PtSeTe (space group P-3m1), -0.75% uniaxial strain along [1-100] | HSE06+D3(BJ) | volume per atom: 20.8 Å^3/atom
Pb7Pd5 (space group I4mm, tetragonal), keeping the Pd5Sn7 lattice | r2SCAN | mean nearest-neighbour (NN) spacing: 2.706 Å | mean first-shell distance at the Pb site: 2.928 Å
NbTaV (space group Imma, orthorhombic), sheared by +1.5% between the [100] and [001] axes | PBEsol | lowest q = 0 optical phonon frequency ν_opt (minus sign if imaginary): 93.34 cm^-1
ErFe2Si2 (space group I4/mmm, tetragonal), biaxial ε_∥ = -1%, (001) plane | PBEsol (remark: doubtful) | c: 9.610 Å | strain component in the direction normal to (001): 0.493 %; vs experiment: unstrained ErFe2Si2 (ThCr2Si2 type, I4/mmm): a = 3.889, c = 9.899 Å
wurtzite magnesium selenide (space group P63mc, hexagonal), ε_biax = +3.6% in the (11-20) plane, all other strains zero | LDA | calculated VBM–CBM gap: 2.06 eV; vs experiment: unstrained MgSe (zinc blende, F-43m): band gap = 4.05 eV (300 K)
C7GeSi6 (space group R3m, rhombohedral), keeping the SnSi6C7 lattice | PBEsol | calculated VBM–CBM gap: 1.62 eV
Cs2SrMnBr6 (space group Fm-3m) | r2SCAN | hole effective mass (harmonic mean over directions): 0.991 m_0 | largest local magnetic moment (spin contribution): 4.610 μB
zinc-blende beryllium oxide | LDA | volume per atom: 6.8 Å^3/atom; vs experiment: BeO (P63mc): volume = 6.90 Å³/atom (diffraction)
ordered NbAs0.125P0.875 (space group Cmm2, orthorhombic), at 6 GPa | SevenNet-0 (machine-learned potential) | lowest q = 0 optical phonon frequency ν_opt (minus sign if imaginary): 70.35 cm^-1
IrPdO4 (space group Cmmm), +1.5% biaxial strain in the (001) plane | r2SCAN | longest center-to-vertex distance in the Pd coordination polyhedron: 2.044 Å | strain component in the direction normal to (001): -1.093 %
AgInSn8 (space group C222, orthorhombic) | PBEsol | ΔH_f: 0.02 eV atom⁻¹
ordered GaP0.5Sb0.5 (space group R3m, rhombohedral), +1.2% [0001] uniaxial strain | PBEsol | mean density of states in a window of roughly ±0.2 eV centred on E_F: 0.043 states/eV per atom | E(ε) − E(0): 1.311 meV per atom | axial stress under uniaxial loading (tensile positive): 1.448 GPa